{"formula": "monoclinic molybdenum platinum telluride MoPt2Te6", "sg": "C2/m, No. 12", "xc": "r²SCAN+rVV10", "energy of formation [eV/atom]": -0.29}
{"formula": "hexagonal TiO2 (titanium(IV) oxide)", "sg": "P63/mmc, No. 194", "case": "at 2 GPa", "measured": "TiO2 (rutile, P42/mnm) at ambient pressure: density = 4.26 g/cm³ (specific gravity)", "xc": "DFT-PBEsol", "lattice constant a [Å]": 5.865, "lattice constant c [Å]": 9.556, "density [g/cm³]": 1.864, "mean distance to the nearest neighbour [Å]": 1.794, "shortest distance from O to its first shell of neighbours [Å]": 1.794, "longest distance from O to its first shell of neighbours [Å]": 1.794}
{"formula": "cubic NaUO3 (sodium uranate(V))", "sg": "Pm-3m, No. 221", "measured": "NaUO3 (Pnma): ordered moment = 0.2 μB (for U, low-temperature neutron powder diffraction)", "xc": "TASK", "largest spin moment on one atom [μB]": 1.138}
{"formula": "tetragonal Hf-Ti-Rh compound HfTiRh6", "sg": "P4/mmm, No. 123", "case": "(001)-plane biaxial strain: -1.2%", "xc": "hybrid DFT (HSE06)", "calculated band gap [eV]": 0.00}
{"formula": "trigonal Ag2MgBaAs2O8", "sg": "P-3, No. 147", "xc": "DFT-PBEsol", "elastic constant C33 [GPa]": 113.8, "elastic constant C44 [GPa]": 31.70, "Poisson's ratio (Hill average)": 0.322, "longitudinal speed of sound in a polycrystal [km/s]": 4.850, "transverse speed of sound in a polycrystal [km/s]": 2.485, "elastic Debye temperature [K]": 348.6}
{"formula": "Ca6SnSiO2", "sg": "P4/mmm", "case": "+1.2% biaxial strain in the (110) plane", "xc": "DFT (r2SCAN)", "energy relative to the unstrained cell [meV/atom]": 2.490, "mean in-plane stress, positive in tension [GPa]": 1.647}
{"formula": "Ti2W7", "sg": "P-3m1", "xc": "DFT (LDA)", "density of states within about 0.2 eV of the Fermi level [states/eV per atom]": 0.727}
{"formula": "tetragonal ZnAg2SiS4", "sg": "I-4, No. 82", "measured": "ZnAg2SiS4 (monoclinic, Pc): density = 4.366 g/cm³ (calculated from X-ray cell)", "xc": "DFT-PBEsol", "density [g/cm³]": 4.504, "mean distance to the nearest neighbour [Å]": 2.256, "lattice constant a [Å]": 5.600, "lattice constant c [Å]": 10.29, "mean distance from the Ag site to its 4 nearest neighbours [Å]": 2.506}